sudovikovite (PtSe2), neutral O interstitial (O_i), cell size N_atoms = 27 | HSE06+D3(BJ) | density of states within about 0.4 eV of the Fermi level 0.111 states/eV per atom
Mo5Nb2Ti (space group I4/mmm, #139), Hf replacing Ti (HfTi), 1 in every 4 substituted | r2SCAN meta-GGA | substitution energy 0.31 eV
InO2Ti4Zn (space group P-6m2, #187), Pb replacing Ti (PbTi) (site 1 of 2), 1 in every 16 substituted | DFT (PBEsol) | density of states within about 0.4 eV of the Fermi level 0.644 states/eV per atom
AgPS4Zn(100) (space group I-4, #82), d_slab = 8.5 Å | GAM | ionization potential 6.15 eV
CuGaMn(10-10) (space group P-62m, #189), d_slab = 14.1 Å | HSE06 hybrid DFT | work function 4.32 eV
C14 Be2W (space group P63/mmc, #194), neutral W antisite on the Be site (WBe) (site 2 of 2), cell size N_atoms = 36 | r2SCAN meta-GGA | mean outward shift of the defect site's first shell of neighbours 0.124 Å | largest shift of a host atom 0.140 Å
Ag4Se5Sn2 (space group R-3m, #166) | HISS | calculated band gap 0.00 eV
CHf3N2Nb (space group Imm2, #44), neutral Nb-site vacancy (VNb), cell size N_atoms = 35 | r2SCAN-L | density of states within about 0.4 eV of the Fermi level 0.469 states/eV per atom
GeNbPt (space group Pnma, #62) | r2SCAN meta-GGA | density 12.46 g/cm³ | mean distance to the nearest neighbour 2.526 Å | lattice constant a 6.523 Å | lattice constant b 3.905 Å | lattice constant c 7.551 Å | mean distance from Nb to its 15 nearest neighbours 3.028 Å [experiment: a = 6.447, b = 3.927, c = 7.502 Å (powder XRD, on the paper's own axes)]
Se3Sn2 (space group R-3m, #166), 2D slab, thickness of 3 layers | DFT-LDA | calculated band gap 0.00 eV
As5GaIn4(100) (space group I-4, #82), d_slab = 9.5 Å | DFT (PBEsol) | calculated band gap 0.72 eV [experiment: In0.8Ga0.2As (alloy, zinc blende, F-43m): band gap 0.51 eV (film, 300 K, photoluminescence)]
Pd14SnZr (space group P4/mmm, #123), neutral O interstitial (O_i), 32-atom cell, chemical potentials of the pure elements | r2SCAN meta-GGA | formation energy -0.16 eV
FeTi2V3 (space group R-3m, #166) | SG4 | density of states within about 0.4 eV of the Fermi level 1.107 states/eV per atom
CoCuTi6(100) (space group I4/mmm, #139), d_slab = 6.3 Å | DFT-LDA | calculated band gap 0.00 eV
O2Se3Y4 (space group C2/m, #12), S replacing Se (SSe) (6-fold site), 1 in every 9 substituted | DFT-LDA (remark: doubtful: it includes the strain energy of another functional's geometry) | substitution energy -1.02 eV
Ta4GeSi (space group P4/mcc) | PET-OMat-S (machine-learned potential) | formation energy -0.43 eV per atom
InNbTi2 (space group Fm-3m, #225), Zr replacing Ti (ZrTi), 1 in every 16 substituted | r2SCAN meta-GGA | lattice constant a 6.621 Å | mean distance from the doped site to its 8 nearest neighbours 2.922 Å | change in volume per atom 1.190 %
RhTi2(001) (space group Cmcm, #63), d_slab = 4.3 Å | r2SCAN+D3(BJ)-ATM | work function 4.17 eV
BaPdTe (space group P-6m2, #187), neutral Te-site vacancy (VTe) (site 2 of 2), 36-atom cell, chemical potentials of the pure elements | rev-vdW-DF2 (remark: doubtful: it includes the strain energy of another functional's geometry) | formation energy 3.83 eV
Br2Ca3ClP (space group P4/mmm, #123) | vdW-DF2 | shear modulus (Hill average) 24.89 GPa | Young's modulus (Hill average) 61.34 GPa | highest zone-centre vibration of the computed cell 229.8 cm⁻¹ | energy of mixing from Ca3PBr3 and Ca3PCl3 in the Pm-3m structure 4.654 meV/atom | Poisson's ratio (Hill average) 0.232 | longitudinal speed of sound in a polycrystal 5.064 km/s
CoCuInSc (space group F-43m, #216) | DFT (PBEsol) | density of states within about 0.2 eV of the Fermi level 0.769 states/eV per atom | mean Fermi velocity 3.830 10⁵ m/s | spin polarisation near the Fermi level -7.86 % | shear modulus (Hill average) 52.19 GPa | Young's modulus (Hill average) 137.2 GPa | elastic constant C11 164.5 GPa
CuAg3Ga2Al2Te8 (space group C2) | PET-OMAD-S (machine-learned potential) | formation energy -0.22 eV per atom
Au2Pd5Zn2(010) (space group C2/m, #12), d_slab = 6.0 Å | r2SCAN meta-GGA | work function 4.86 eV
Se4Ti5 (space group I4/m, #87), La replacing Ti (LaTi) (7-fold site), x_La = 20% | DFT (PBEsol) | density of states within about 0.4 eV of the Fermi level 0.882 states/eV per atom
MoZr5(110) (space group P4/mmm, #123), d_slab = 9.3 Å | DFT (PBEsol) | surface energy 1.67 J/m²
SSe4Sr5(100) (space group I4/mmm, #139), d_slab = 6.5 Å | PET-OMat-S (machine-learned potential) | surface energy 0.76 J/m²
CaI2 (space group R-3m, #166), 2D slab, thickness of 4 layers | HSEsol | calculated band gap 4.72 eV [experiment: bulk CaI2 (P-3m1): band gap 6.0 eV]
Ni2Pt2Ru2TaTi (space group Cmmm, #65) | DFT (PBEsol) | density of states within about 0.4 eV of the Fermi level 0.818 states/eV per atom | energy of mixing from TaRuNiPt and TiRuNiPt in the Pmmm structure -2.939 meV/atom
Fe2NiTe2 (space group Ibam), sheet, 2 layers | r2SCAN+D3(BJ) | net magnetic moment 1.41 μB per atom
Ba2In(010) (space group Pnma, #62), d_slab = 8.8 Å | DFT (PBEsol) | density of states within about 0.2 eV of the Fermi level 1.159 states/eV per atom
Al3CuNb2(10-10) (space group P63/mmc, #194), d_slab = 4.4 Å | HSE06 hybrid DFT (remark: doubtful: it includes the strain energy of another functional's geometry) | surface energy 2.26 J/m²
Al2C2CrNb3 (space group P3m1, #156), neutral Al-site vacancy (VAl) (12-fold site), cell size N_atoms = 32 | DFT (PBEsol) | density of states within about 0.4 eV of the Fermi level 0.576 states/eV per atom